Zr3Mn4Si4 in Immm, no. 71 by DFT-r2SCAN -> largest atomic moment 2.97 μB, magnetisation 0.00 T, size of the spin polarisation at Fermi level 0.00 %, lead of parallel spins over the best other order -67 meV per magnetic atom
Ba2CuO3 in Immm, no. 71 by r2SCAN+U -> largest atomic moment 0.50 μB, magnetisation 0.00 T
VSe2I2 in C2/m by DFT-r2SCAN -> largest atomic moment 1.34 μB, magnetisation 0.00 T, lead of parallel spins over the best other order -35 meV per magnetic atom
Fe3AlSi2 in P6/mmm, no. 191 by DFT-r2SCAN -> largest atomic moment 1.96 μB, magnetisation 0.00 T, size of the spin polarisation at Fermi level 0.00 %, lead of parallel spins over the best other order -38 meV per magnetic atom
Bi2FeO6 in P321 by r2SCAN+U+rVV10 -> largest atomic moment 3.96 μB, magnetisation 0.45 T, size of the spin polarisation at Fermi level 12 %, lead of parallel spins over the best other order 7 meV per magnetic atom
La5V3O7S6 in Pmmn, no. 59 by r2SCAN+rVV10 (remark: the magnetic order is undecided) -> largest atomic moment 1.09 μB, magnetisation 0.13 T, lead of parallel spins over the best other order 0.0 meV per magnetic atom
GdHg5 in P-62m, no. 189 by DFT-r2SCAN -> largest atomic moment 7.13 μB, magnetisation 0.00 T, size of the spin polarisation at Fermi level 0.00 %, lead of parallel spins over the best other order -15 meV per magnetic atom
Ba2YFeO5 in P21/c by DFT-r2SCAN -> largest atomic moment 3.61 μB, magnetisation 0.00 T, lead of parallel spins over the best other order -6 meV per magnetic atom
Mg4Zr3 in I4/mmm, no. 139 by r2SCAN+rVV10 (remark: the magnetic order is undecided) -> largest atomic moment 0.54 μB, magnetisation 0.07 T, size of the spin polarisation at Fermi level 2 %, lead of parallel spins over the best other order 2 meV per magnetic atom
Sr23Ca8CrO32 in P4/mmm, no. 123 by r2SCAN0 (remark: the magnetic order is undecided) -> largest atomic moment 3.38 μB, magnetisation 0.05 T
KYCu2O4 in P4/mmm by DFT-r2SCAN -> largest atomic moment 0.47 μB, magnetisation 0.00 T, lead of parallel spins over the best other order -40 meV per magnetic atom
UCoSn in P-62m, no. 189 by DFT-r2SCAN -> largest atomic moment 2.22 μB, magnetisation 0.42 T, size of the spin polarisation at Fermi level 60 % [observed: saturation moment per atom = 0.4033 μB]